DFT results

lead tin titanium sulfide (Pb2SnTiS6) (Amm2, No. 38) was studied in PBEsol, where its calculated band gap equals 1.01 eV.
Within HSE06@PBE, CsKTeCl6 (F-43m, No. 216) (-1% uniaxial strain along [110]) is found to have a calculated band gap of 3.45 eV.
When CuCrS2 (R3m) is measured, the band gap is 0.83 eV (nanostructure, UV-vis-NIR absorption). copper chromium disulfide (CuCrS2) (R3m, No. 160) (+2% biaxial strain in the (0001) plane) was studied in HSE06, where its calculated band gap equals 1.11 eV.
manganese vanadium oxide (MnVO3) (R3c, No. 161) was studied in HSE06, where its calculated band gap equals 0.00 eV.
Within PBE+D3(BJ), lead zinc titanium sulfide (PbZnTiS4) (R3m, No. 160) is found to have a calculated band gap of 0.00 eV.
MgCa2TeO6 (Fm-3m, No. 225) was studied in HSE06, where its calculated band gap equals 4.35 eV.
Ga2AlPAs2 (C2, No. 5) (+2.25% biaxial strain in the (001) plane) was studied in HSE06@PBE, where its calculated band gap equals 1.76 eV.
Within HSE06@PBE, lead aluminum zirconium oxide (PbAl2ZrO6) (P4/mmm, No. 123) is found to have a calculated band gap of 3.26 eV.
Within PBE0@PBE, InBPSb (R3m) is found to have a calculated band gap of 1.63 eV.
titanium hafnium vanadium silicide (Ti2HfVSi8) (C222, No. 21) was studied in rev-vdW-DF2, where its calculated band gap equals 0.00 eV.
rubidium molybdenum indium fluoride (RbMoIn2F6) (Fm-3m, No. 225) was studied in rev-vdW-DF2, where its calculated band gap equals 0.00 eV.
Within optB86b-vdW, In2AlPAs2 (Imm2) (+1.5% shear strain between [010] and [001]) is found to have a calculated band gap of 0.50 eV.
Within r2SCAN, calcium palladium cobalt arsenide (CaPdCoAs2) (P-4m2, No. 115) is found to have a calculated band gap of 0.00 eV.
Within LDA, ScSbSe2Te (R3m, No. 160) (+1.6% biaxial strain in the (0001) plane, other dimensions held) (remark: doubtful: the gap is so narrow that the bands may be crossed or inverted) is found to have a calculated band gap of 0.02 eV.
Within optB88-vdW, scandium gallium antimonide (ScGaSb2) (R-3m, No. 166) is found to have a calculated band gap of 0.00 eV.
Measurements on unstrained Si (4-layer polytype, P63/mmc) find a band gap of 1.2 eV (optical transmission). Within HSE06, hexagonal diamond elemental silicon (+4.5% biaxial strain in the (0001) plane, other dimensions held) is found to have a calculated band gap of 1.00 eV.